At the hybrid DFT (HSE06) level, K2Ca(CN2)2 [P-4, tetragonal] shows a calculated Eg^dir of 4.06 eV, a ρ_calc of 1.67 g/cc and an E_compound − E_competing phases of 139 meV/atom. According to HSE06+D3, BiO(IO3) [Pca2_1, orthorhombic] has a calculated Eg^dir of 3.96 eV, a ρ_calc of 7.65 g/cc and an E_compound − E_competing phases of -43 meV/atom. According to hybrid DFT (HSE06), LaTh3N5 [P3m1, trigonal] has a calculated Eg^dir of 1.98 eV. According to hybrid DFT (HSE06), RhSbO4 [I4_1md, tetragonal] has a calculated Eg^dir of 2.18 eV. According to DFT (r2SCAN), CaMgSi [P4/nmm, tetragonal] has a calculated Eg^dir of 0.27 eV. In the lab, CaMgSi (Pnma) shows a band gap of 0.26 eV (photoemission). At the rev-vdW-DF2 level, MgI [P-3m1] shows a calculated Eg^dir of 1.70 eV. According to hybrid DFT (HSE06), Ca2BeAs2 [Ibam] has a calculated Eg^dir of 1.58 eV. At the r²SCAN+rVV10 level, K2BaTe2 [C2/m, monoclinic] shows a calculated Eg^dir of 2.57 eV.